Calculated properties

* Zn$_{6}$Te$_{5}$Se [#8]: DFT-r2SCAN volume per atom 28 A^3/atom
* Pd2In3 [P-3m1]: DFT-r2SCAN volume per atom 20 A^3/atom
* Ta$_{2}$Pb [#139]: DFT-r2SCAN volume per atom 20 A^3/atom
* MgZn$_{5}$ [#155]: optPBE-vdW volume per atom 16 A^3/atom
* Te [#148]: r2SCANh volume per atom 38 A^3/atom; vs observed: Te (P3121): volume = 34.00 Å³/atom (diffraction)
* Ru$_{2}$AuGa$_{4}$ [#139]: AM05 volume per atom 16 A^3/atom
* Ga4PAsSb2 [Pmm2], +0.75% uniaxial strain along [010]: DFT (LDA) volume per atom 24 A^3/atom
* Ca$_{2}$AlTaO$_{6}$ [#148]: DFT-HSE06 volume per atom 11 A^3/atom
* Rb$_{2}$TeBrCl$_{5}$ [#8]: DFT-PBEsol volume per atom 31 A^3/atom
* EuAgSeF [#129]: DFT-HSE06 volume per atom 20 A^3/atom; vs observed: volume = 19.89 Å³/atom (293 K, diffraction)
* CaAgRhH$_{6}$ [#216], ε_[001] = -1.5%, uniaxial: PET-OMat-S (machine-learned potential) volume per atom 10 A^3/atom
* Mo$_{2}$N [#166], at p = 8 GPa: DFT-PBEsol volume per atom 11 A^3/atom; vs observed: Mo2N (I41/amd) at ambient pressure: volume = 11.76 Å³/atom (diffraction)
* Zr$_{2}$CS MAX phase, +3% biaxial strain parallel to (10$\bar{1}$0): PET-OMat-S (machine-learned potential) volume per atom 16 A^3/atom; vs observed: unstrained Zr2CS (P63/mmc): volume = 15.12 Å³/atom (diffraction)
* HgAl$_{2}$ [#225]: OFR2 volume per atom 20 A^3/atom
* Ag$_{2}$HgGeTe$_{4}$ [#82], -1.5% biaxial strain parallel to (001): SG4 volume per atom 31 A^3/atom
* SnGe$_{6}$Si [#82], +3% biaxial strain parallel to (001): SevenNet-0 (machine-learned potential) volume per atom 25 A^3/atom